Calculated properties

PET-OMat-S (machine-learned potential) gives PbSnSSe (P2/m) (remark: without LO-TO splitting) a maximum zone-center phonon frequency (no LO-TO splitting) of 195 cm⁻¹. DFT (r2SCAN) predicts that MgTe (#156) (remark: without LO-TO splitting) has a maximum zone-center phonon frequency (no LO-TO splitting) of 283 cm⁻¹. hybrid DFT (HSE06) gives MgO (P42/mnm) (remark: without LO-TO splitting) a maximum zone-center phonon frequency (no LO-TO splitting) of 632 cm⁻¹. When MgO (rocksalt, Fm-3m) is measured, the highest zone-centre phonon is 396 cm⁻¹ (single crystal, 300 K, infrared spectroscopic ellipsometry). DFT (r2SCAN) gives chalcopyrite CdSnP2 (#122) (+1.5% shear strain between [110] and [001]) (remark: without LO-TO splitting) a maximum zone-center phonon frequency (no LO-TO splitting) of 345 cm⁻¹. PET-OMat-S (machine-learned potential) gives Hf2TaC3 (#164) (remark: without LO-TO splitting) a maximum zone-center phonon frequency (no LO-TO splitting) of 650 cm⁻¹. rVV10 predicts that InGa2TeSe2 (#156) (+2.4% biaxial strain in the (0001) plane) (remark: without LO-TO splitting) has a maximum zone-center phonon frequency (no LO-TO splitting) of 259 cm⁻¹. DFT (r2SCAN) predicts that Cs2PbCl2At2 (#139) (remark: without LO-TO splitting) has a maximum zone-center phonon frequency (no LO-TO splitting) of 114 cm⁻¹. hybrid DFT (HSE06) gives Ag2Cu2Sn (#107) (remark: without LO-TO splitting) a maximum zone-center phonon frequency (no LO-TO splitting) of 162 cm⁻¹. DFT-PBEsol gives SrYScTe4 (#10) (+2.4% biaxial strain in the (001) plane) (remark: without LO-TO splitting) a maximum zone-center phonon frequency (no LO-TO splitting) of 211 cm⁻¹. DFT (r2SCAN) predicts that Pb3O4 (#55) (+4.5% uniaxial strain along [010], other dimensions held) (remark: without LO-TO splitting) has a maximum zone-center phonon frequency (no LO-TO splitting) of 500 cm⁻¹. Experiment gives unstrained Pb3O4 (minium, P42/mbc) a highest zone-centre phonon of 548 cm⁻¹ (powder, 295 K, micro-Raman). DFT (r2SCAN) gives Ca2CdO3 (#71) (remark: without LO-TO splitting) a maximum zone-center phonon frequency (no LO-TO splitting) of 739 cm⁻¹. PET-OMat-S (machine-learned potential) gives TiMo2Ga9 (Fmmm) (on the lattice of TiMo2Al9) (remark: without LO-TO splitting) a maximum zone-center phonon frequency (no LO-TO splitting) of 255 cm⁻¹.